Calculated properties

geikielite (MgO3Ti) in No. 148 / DFT-PBEsol / cell volume per atom: 10 Å^3/atom [measured: volume 10.25 Å³/atom (diffraction)]
Mg3RuSc2 in No. 123 / DFT (LDA) / cell volume per atom: 20 Å^3/atom